First-principles data

Q: What does the RPA on the volume (on r2SCAN's orbitals) give for beta-Zn<sub>2</sub>V<sub>2</sub>O<sub>7</sub> (C2/m, no. 12)?
A: The RPA equilibrium volume is 12.30 Å³ per atom.
In the lab, it shows a volume of 12.71 Å³/atom (diffraction).

Task: estimate the HSE06 hybrid DFT result for LaBiF6 (Amm2).
Answer: theoretical lowest direct bandgap 6.74 eV

Task: estimate the r2SCAN meta-GGA result for Ti<sub>2</sub>InN MAX phase.
Answer: ΔH<sub>f</sub> -1.21 eV per atom

Task: estimate the r2SCAN meta-GGA result for calcium gadolinium oxide (CaGd<sub>4</sub>O<sub>7</sub>) (P-1, no. 2) (remark: not an altermagnet).
Answer: degree of spin polarisation of a current flowing in the best direction 0.00 %, maximal altermagnetic spin-splitting energy 0.00 eV and average AM spin splitting 0.000 eV

Q: What does PBEsol+DMFT at 600 K with no U on the anions and a fixed double counting give for antiperovskite Co<sub>3</sub>CuN (double counting: fixed, bands: pbesol, kelvin: 600)?
A: The minimum of the magnetic-ion character at the VBM and at the CBM (DMFT, 0 if gapless or if the gap is set by a wide band) is 0.00 %.

Q: What does r2SCAN+U give for potassium manganese oxide (KMn<sub>3</sub>O<sub>6</sub>) (C2/m, no. 12)?
A: The net magnetization is 0.00 μB/atom.

Task: estimate the G0W0 for the filled bands (from r2SCAN, with r2SCAN's spin-orbit coupling) result for potassium lead fluoride (K<sub>2</sub>PbF<sub>4</sub>) (Pbam, no. 55).
Answer: theoretical G₀W₀ quasiparticle band gap 6.60 eV, QP bandgap minus upper VB width (one-shot GW) 5.49 eV, width of the uppermost valence-band manifold from G0W0 1.11 eV, theoretical G0W0 band gap minus the depth of the outermost core band below the VBM -6.26 eV, G₀W₀ energy separation between the tops of the valence band and the outermost core band 12.86 eV and width of the forbidden region directly above the outer core band 6.12 eV

Q: What does r2SCAN+rVV10 give for NiAs-type CoAs?
A: The ΔH<sub>f</sub> is -0.20 eV per atom.
Experimentally, CoAs (Pnma) has a formation enthalpy of -40.6 kJ/mol, or -0.21 eV/atom (298.15 K).

Task: estimate the diffusion Monte Carlo on cohesion (with LDA's fixed nodes, against r2SCAN) result for SrAlSiN3 (Cc).
Answer: cohesive energy correction ΔE<sub>coh</sub> from diffusion quantum Monte Carlo -0.02 eV per atom

Q: What does r2SCAN+rVV10 give for strontium indium oxide (SrIn<sub>2</sub>O<sub>4</sub>) (Pnma, no. 62)?
A: The ΔH<sub>f</sub> is -2.31 eV per atom.

Task: estimate the r2SCAN+rVV10 result for calcium lead selenide (CaPb<sub>3</sub>Se<sub>4</sub>) (Cmmm, no. 65).
Answer: ΔH<sub>f</sub> -1.07 eV per atom

Q: What does r2SCAN meta-GGA give for the Hf-Nb-In compound Hf<sub>2</sub>NbIn (Fm-3m, no. 225)?
A: The ΔH<sub>f</sub> is -0.09 eV per atom.

Q: What does r2SCAN meta-GGA give for iron boride (FeB) (Cmcm, no. 63)?
A: The D<sub>calc</sub> is 6.87 g/cm3, the energy relative to competing phases is -51 meV atom⁻¹, the cohesion energy is 5.69 eV per atom and the Fermi-level density of states is 0.46 per eV per atom.
Experimentally, FeB (Pnma) has a density of 6.75 g/cm³.

Q: What does r2SCAN meta-GGA give for the (0 1 0) surface plane of La-Os compound La<sub>2</sub>Os (Pnma, no. 62)?
A: The specific surface energy is 0.78 J m⁻².

Task: estimate the r2SCAN meta-GGA result for the (11-21) surface plane of iron carbide (Fe<sub>3</sub>C) (P6<sub>3</sub>22, no. 182).
Answer: electron work function 4.83 eV

Q: What does r2SCAN meta-GGA give for the Th-Ir-Bi compound ThIrBi (F-43m, no. 216)?
A: The energy of the ZrBeSi-type phase relative to this phase is 302 meV atom⁻¹.